Simulation summary

* RbO2Cl (Cmcm): PBEsol static k value 6.7
* Ti2Pt2GeSn (R3m): PBEsol lowest q = 0 optical phonon frequency ν_opt (minus sign if imaginary) 81.11 cm-1
* NaLiTe (P4_2/mmc): PBEsol static k value 10.8
* In4GaSb5 (Imm2): PET-OMat-S (machine-learned potential) GH 18.60 GPa, Hill Young's modulus EH 48.23 GPa, Poisson's ratio (Voigt–Reuss–Hill average) 0.296, calculated Vickers hardness (empirical relation) 2.809 GPa, longitudinal wave speed cL in a polycrystal 3.459 km/s, vt (polycrystal) 1.861 km/s
* ScZr3N (Pm-3m): r2SCAN N(E) within ~0.2 eV of EF 0.925 states/eV per atom, intraband plasma frequency ωp (isotropic average) 3.392 eV, ⟨ρλ⟩ (orientational average) 13.52 10⁻¹⁶ Ω m²
* GaN (P42/mnm): vdW-DF3-opt2 atomic volume 12.1 Å³/atom; vs measured: GaN (P63mc): volume = 11.52 Å³/atom (diffraction)
* Ba2SrB2O6 (R-3m): r2SCAN (remark: without LO-TO splitting) ω_max(Γ) 1213 cm-1
* MgZn2Se2Te (Imm2): PET-OMat-S (machine-learned potential) direction-averaged lattice contribution to the thermal conductivity at 300 K 8.203 W/(m K), average lattice thermal conductivity of the isotopically pure crystal at 300 K 8.524 W/(m K)
* BaCu2GeS4 (P3121), at 3 GPa: PBEsol lowest q = 0 optical phonon frequency ν_opt (minus sign if imaginary) 47.46 cm-1
* Ba3Sr3S2Se4 (C2): r2SCAN atomic volume 32.6 Å³/atom
* LaMoN3 (Pmc2_1), uniaxial strain ε = +1.6% along [010]: PBEsol E_strain 2.117 meV per atom, uniaxial stress (tension positive) 3.127 GPa
* SrAgLiGe2 (I-4m2): PBEsol atomic volume 20.5 Å³/atom
* Ca2CdZn3Se6 (P3m1): TASK electron band mass 0.23 mₑ
* YLuO3 (R32): r2SCAN+D3(BJ)-ATM ΔEf -3.87 eV atom⁻¹
* Hf2NbC3 (C2/m): r2SCAN atomic volume 12.0 Å³/atom
* Mg2CdHg4Se7 (R3m): r2SCAN (remark: doubtful: the gap is so narrow that the bands may be crossed or inverted) calculated smallest direct gap 0.122 eV
* InGa3Te10 (Cm): r2SCAN+D3(BJ) atomic volume 33.3 Å³/atom
* MgZn3Te4 (P-43m): HISS+SOC calculated smallest direct gap 2.363 eV; vs measured: MgZn3Te4 (alloy, F-43m): band gap = 2.4 eV (UV-vis-NIR transmittance)
* ZrSi2C3 (Imm2): LDA electron band mass 0.33 mₑ
* Ti4TaCo3 (P4/mmm), uniaxially strained by +1.6% along [110], zero transverse strain: r2SCAN mean nearest-neighbour (NN) spacing 2.595 Å, minimum first-shell distance around Ti 2.536 Å, longest Ti bond length in the first coordination shell 3.020 Å
* FeRh4 (I4/m): HSE06 (remark: not the ground state) ΔEf -0.17 eV atom⁻¹
* MoPtAl2 (P4/mmm), -2% biaxial strain parallel to (001): HSEsol+SOC calculated bandgap 0.00 eV
* SrFe2S4 (I4/m): PBEsol GH 19.55 GPa, Hill Young's modulus EH 49.94 GPa, maximum local spin moment 2.122 Bohr magnetons, Poisson's ratio (Voigt–Reuss–Hill average) 0.277, longitudinal wave speed cL in a polycrystal 3.970 km/s, vt (polycrystal) 2.204 km/s
* Mg4SSeTe2 (P3m1): HSE06 calculated bandgap 2.61 eV
* NaSr2AcTe4 (P2/m): PBEsol hole conductivity effective mass (directional harmonic mean) 0.468 mₑ, GH 19.48 GPa, Hill Young's modulus EH 49.17 GPa, Poisson's ratio (Voigt–Reuss–Hill average) 0.262, longitudinal wave speed cL in a polycrystal 3.339 km/s, vt (polycrystal) 1.896 km/s
* HfGe (Fm-3m): r2SCAN N(E) within ~0.2 eV of EF 0.217 states/eV per atom, average Fermi velocity 5.834 10⁵ m/s, GH 60.39 GPa, Hill Young's modulus EH 156.0 GPa, C11 286.7 GPa, C12 43.76 GPa
* CaAu2AgZn2 (P-3m1), -3% biaxial strain parallel to (0001): r2SCAN+SOC N(E) within ~0.2 eV of EF 0.351 states/eV per atom, E_strain 19.66 meV per atom, mean in-plane stress σ∥ (positive = tensile) -5.354 GPa
* HgZn3Te4 (Pmm2): PET-OMAD-S (machine-learned potential) GH 19.04 GPa, Hill Young's modulus EH 50.26 GPa, Poisson's ratio (Voigt–Reuss–Hill average) 0.320, longitudinal wave speed cL in a polycrystal 3.356 km/s, vt (polycrystal) 1.728 km/s, elastic Debye temperature θD 186.4 K
* Ti2VCN2 (Cm): PET-OMat-S (machine-learned potential) lowest q = 0 optical phonon frequency ν_opt (minus sign if imaginary) 231.0 cm-1
* Sc2AuZnSi2 (P-6m2): r2SCAN ΔEf -0.64 eV atom⁻¹
* Hf5Ag (P4/mmm): HISS N(E) within ~0.2 eV of EF 0.643 states/eV per atom
* Ca4AgZn (P4/mmm): PBEsol basal-plane resistivity scaling figure of merit (ρ0λ) 14.58 10⁻¹⁶ Ω m², ρλ figure of merit for c-axis transport 14.74 10⁻¹⁶ Ω m², Poisson's ratio (Voigt–Reuss–Hill average) 0.254, longitudinal wave speed cL in a polycrystal 3.962 km/s, vt (polycrystal) 2.276 km/s, elastic Debye temperature θD 244.3 K